Computed values

1. P-4m2 InGaP2(112) [zincblende (110)] on I-42d CuInS2(110), fit 2: r2SCAN+rVV10 work per unit area to separate the interface into two free surfaces 1.55 J/m², shortest interatomic distance across the interface 2.23 angstrom, potential step due to the interface dipole -0.145 eV
2. CaAl4O7(110)/KF(100) heterostructure: r2SCAN+rVV10 with HSE06 band edges valence band offset ΔEv (positive if lower in KF) 2.77 eV, conduction band offset ΔEc (positive if lower in KF) 0.254 eV
3. WN(10-10)/Mg3P2(110) junction: r2SCAN+rVV10 shortest interatomic distance across the interface 2.10 angstrom, potential step due to the interface dipole 1.04 eV
4. SrGa2As2O7 [R32]: HSE06 electron complexity factor (HSE06) 4.9, minimum eigenvalue of the electron effective mass tensor at the HSE06 level 1.12 m0, HSE06 minimum direct CB1–CB2 splitting near the CBM 0.81 eV, assured Fermi surface complexity factor for electrons from HSE06 4.9, assured m*_DOS,e (HSE06) 4.81 m0, HSE06 minimum same-k energy spacing from the lowest conduction band to the next near the conduction band minimum (up to 5 eV) 0.81 eV
5. Ag(110)/ScAlO3(100) junction: r2SCAN+rVV10 (remark: this method failed a lab check: work of separation) work per unit area to separate the interface into two free surfaces 1.06 J/m²
6. Pd(111)/Sc2O3(110) interface: r2SCAN+rVV10 (remark: this method failed a lab check: a work of adhesion's change between two substrates) reversible work per unit area to separate the interface into two free surfaces 1.39 J/m², metal–substrate work of adhesion Wa (not exceeding 2σ_metal) 1.39 J/m², wetting angle θ 105 °
7. CaNb2O4(011)/monoclinic BiVO4(110) heterostructure: r2SCAN+rVV10 with HSE06 band edges valence band offset ΔEv (positive if lower in BiVO4) 2.88 eV, conduction band offset ΔEc (positive if lower in BiVO4) 1.83 eV
8. Pt2Si(101)/trigonal SiO2(10-10) junction: r2SCAN+rVV10 shortest interatomic distance across the interface 1.65 angstrom
9. AuSn(0001) deposited on HfO2(010) (Pbca): r2SCAN+rVV10 with HSE06 band edges (remark: this method failed a lab check: a barrier's change between two metals on one substrate) Schottky barrier height for electrons 2.38 eV, Schottky barrier height for holes 3.63 eV
10. La0.5Y0.5Al0.5In0.5O3/AgNbO3 interface on a (001) NdGaO3 substrate: a dielectric-dependent hybrid + spin-orbit coupling valence band offset ΔEv (positive if lower in AgNbO3) -1.30 eV, calculated band gap of La0.5Y0.5Al0.5In0.5O3 6.42 eV, calculated band gap of AgNbO3 2.06 eV
11. β-Ga2O3/β-AlGa0.5In0.5O3 interface on a (−201) β-Ga2O3 substrate: a dielectric-dependent hybrid + spin-orbit coupling conduction band offset ΔEc (positive if lower in β-Ga2O3) 0.294 eV, calculated band gap of β-Ga2O3 5.05 eV, calculated band gap of β-AlGa0.5In0.5O3 5.13 eV
12. AlAs: r2SCAN+rVV10 mean atomic volume 23 Å³ per atom [observed: volume 22.67 Å³/atom (diffraction)]
13. LaB6(111)/Ru(0001) junction: r2SCAN+rVV10 work per unit area to separate the interface into two free surfaces 3.30 J/m², shortest interatomic distance across the interface 2.08 angstrom, interfacial contact potential -1.14 eV
14. ScTe(10-13)/Nb2Se9(010) junction: r2SCAN+rVV10 shortest interatomic distance across the interface 2.44 angstrom, potential step due to the interface dipole -2.00 eV
15. Fddd Sc2S3(001) on Pnma Sb2S3(101): r2SCAN+rVV10 with HSE06 band edges valence band offset ΔEv (positive if lower in Sb2S3) -0.121 eV, conduction band offset ΔEc (positive if lower in Sb2S3) 0.0256 eV
16. GdTaO4(010)/NaErS2(0001) heterostructure: r2SCAN+rVV10 with HSE06 band edges (remark: 4f levels left out) valence band offset ΔEv (positive if lower in NaErS2) -4.60 eV, conduction band offset ΔEc (positive if lower in NaErS2) -2.14 eV
17. vertical PtTeS/W0.25Mo0.75Te2 heterostructure of monolayers: r2SCAN+rVV10 with HSE06 band edges (remark: unreliable, as it has next to no gap; this method failed a lab check: barrier for holes) valence band offset ΔEv (positive if lower in PtTeS) 0.981 eV
18. Mo2C(010)/Ag(111) junction: r2SCAN+rVV10 work per unit area to separate the interface into two free surfaces 2.76 J/m², shortest interatomic distance across the interface 2.26 angstrom
19. KOs2O6 [Fd-3m]: r2SCAN misfit strain for the best simple symmetry-preserving match to SrTiO3(111) 22.55 %
20. Ca4P2O(001)/GdNbO4(110) heterostructure: r2SCAN+rVV10 with HSE06 band edges (remark: 4f levels left out) valence band offset ΔEv (positive if lower in GdNbO4) 4.30 eV, conduction band offset ΔEc (positive if lower in GdNbO4) 1.15 eV
21. Fe(110)/CoB(001) junction, lattice match 4: r2SCAN+rVV10 work per unit area to separate the interface into two free surfaces 4.92 J/m², shortest interatomic distance across the interface 2.05 angstrom, interfacial contact potential -0.146 eV
22. PtSn(10-10)/ZrIr3(110) junction: r2SCAN+rVV10 work per unit area to separate the interface into two free surfaces 3.43 J/m², shortest interatomic distance across the interface 2.73 angstrom, interfacial contact potential -0.163 eV
23. Ga3W on amorphous Al2O3: r2SCAN with HSE06 band edges (remark: a learned potential made the glass; doubtful) Schottky barrier height for holes 4.34 eV
24. ZnSe(110)/PbZrO3(100) heterostructure, lattice match 3: r2SCAN+rVV10 with HSE06 band edges valence band offset ΔEv (positive if lower in PbZrO3) 0.0564 eV, conduction band offset ΔEc (positive if lower in PbZrO3) -1.14 eV
25. F-43m AlAs(110) on Fd-3m Si(110), fit 3: r2SCAN+rVV10 with HSE06 band edges valence band offset ΔEv (positive if lower in Si) -0.492 eV, conduction band offset ΔEc (positive if lower in Si) 0.372 eV
26. Fm-3m Cu(111) on Amm2 La4O4Se3(010): r2SCAN+rVV10 shortest interatomic distance across the interface 2.11 angstrom, potential step due to the interface dipole 2.38 eV
27. Bi2Se3(0001)/BaO2(110) heterostructure: r2SCAN+rVV10 with HSE06 band edges valence band offset ΔEv (positive if lower in BaO2) 0.0962 eV, conduction band offset ΔEc (positive if lower in BaO2) -3.54 eV
28. Au(100)/LaSeF(10-10) junction: r2SCAN+rVV10 shortest interatomic distance across the interface 2.58 angstrom, potential step due to the interface dipole 0.649 eV
29. CsPbCl3(110)/CuGaS2(101) heterostructure: r2SCAN+rVV10 with HSE06 band edges valence band offset ΔEv (positive if lower in CuGaS2) -0.280 eV, conduction band offset ΔEc (positive if lower in CuGaS2) -0.912 eV
30. LiZnP(110)/SiSe2(010) heterostructure: r2SCAN+rVV10 with HSE06 band edges valence band offset ΔEv (positive if lower in SiSe2) 1.85 eV, conduction band offset ΔEc (positive if lower in SiSe2) 1.05 eV
31. La2SiO5(010)/CaMg2Sb2(0001) junction: r2SCAN+rVV10 work per unit area to separate the interface into two free surfaces 0.944 J/m², shortest interatomic distance across the interface 1.93 angstrom, potential step due to the interface dipole -1.18 eV
32. Ta2C(01-11)/Al(111) junction: r2SCAN+rVV10 work per unit area to separate the interface into two free surfaces 3.05 J/m², shortest interatomic distance across the interface 2.27 angstrom, interfacial contact potential 0.452 eV